CuAl (P6/mmm) by optB86b-vdW -> V/N 15.1 Å^3/atom [measured: CuAl (C2/m): volume 14.03 Å³/atom (diffraction)]
MgYGaGe₂ (P3m1) by DFT (PBEsol) -> V/N 21.3 Å^3/atom
Sn₄S₅ (I4/m), (110) in-plane biaxial strain of +2.4% by r²SCAN+D3(BJ) -> V/N 24.7 Å^3/atom
PbO (Pnma), (100) in-plane biaxial strain of -3% by r²SCAN+rVV10 -> V/N 18.1 Å^3/atom [measured: unstrained PbO (P4/nmm): volume 19.84 Å³/atom (diffraction)]
Cd5HgSe4Te2 (P3m1), +3% uniaxial strain along [11-20] by r2SCAN meta-GGA -> V/N 31.3 Å^3/atom
ZnCdO₂ (P4/mmm), uniaxially strained by +3.6% along [001] by HSE06 hybrid DFT -> V/N 11.7 Å^3/atom
Sr2Pd3Ge (R-3m) by MACE-MPA-0 (machine-learned potential) -> V/N 20.6 Å^3/atom
Ta₂VN₃ (P-62c) by LAK -> V/N 11.0 Å^3/atom
Sr₂CaSnO (P4/mmm) by DFT (PBEsol) -> V/N 25.0 Å^3/atom
CaCdZnO3 (P21/m) by DFT-LDA -> V/N 11.7 Å^3/atom
Ti₆SnPb (Amm2) by r²SCAN+SOC -> V/N 18.0 Å^3/atom
MnCu (P4/mmm) by r2SCAN meta-GGA -> V/N 12.9 Å^3/atom
Ca₂PdSi (Amm2) by OFR2 -> V/N 24.2 Å^3/atom
antiperovskite Co₃MgC (Pm-3m) by HSE06 hybrid DFT (remark: doubtful) -> V/N 11.6 Å^3/atom
CrMn₂Ni (P4/mmm) by MEAM (force field) -> V/N 12.0 Å^3/atom
zinc-blende AlN by PBEsol+D3(BJ) -> V/N 10.4 Å^3/atom [measured: AlN (P63mc): volume 10.43 Å³/atom (diffraction)]
TiSnO₄ (I4₁/amd) by DFT-LDA -> V/N 11.7 Å^3/atom
Li₃NbS₃Te (R3m) by r2SCAN meta-GGA -> V/N 29.5 Å^3/atom
Rb4HCl2Br (P2/m), +0.5% uniaxial strain along [100] by DFT (PBEsol) -> V/N 34.9 Å^3/atom
Ge₂C (I-4m2) by GFN1-xTB (tight binding) -> V/N 16.1 Å^3/atom
Zr₂Ti₂CoIrSi₄ (C222) by DFT (PBEsol) -> V/N 15.3 Å^3/atom
MgCdO2 (Pmmn) by MACE-MPA-0 (machine-learned potential) -> V/N 11.7 Å^3/atom
PdCd (Pnma) by HSE06 hybrid DFT -> V/N 17.2 Å^3/atom [measured: PdCd (P4/mmm): volume 16.64 Å³/atom (diffraction)]
WV₂ (Fd-3m) by SevenNet-l3i5 (machine-learned potential) -> V/N 14.3 Å^3/atom
BaCaPF (P4/nmm) by BEEF-vdW -> V/N 26.6 Å^3/atom
CrMo2Pt6Zn3 (Cmmm) by SevenNet-l3i5 (machine-learned potential) (remark: not the ground state) -> V/N 14.9 Å^3/atom
TiCoSi (P4/nmm), at 15 GPa by r²SCAN+rVV10 -> V/N 12.2 Å^3/atom
InGaB2As4 (Amm2) by DFT-LDA -> V/N 18.6 Å^3/atom
FeCo₂AlC (P4/mmm), (100) in-plane biaxial strain of +1% by r2SCAN meta-GGA -> V/N 10.7 Å^3/atom
AgPbTeF (P4/nmm), 6 GPa by r2SCAN meta-GGA -> V/N 20.7 Å^3/atom
YInAl₂N₄ (I-4) by B3PW91 -> V/N 13.2 Å^3/atom
Ir₂Rh₂Cu (Cm), 20 GPa by r²SCAN+SOC -> V/N 12.8 Å^3/atom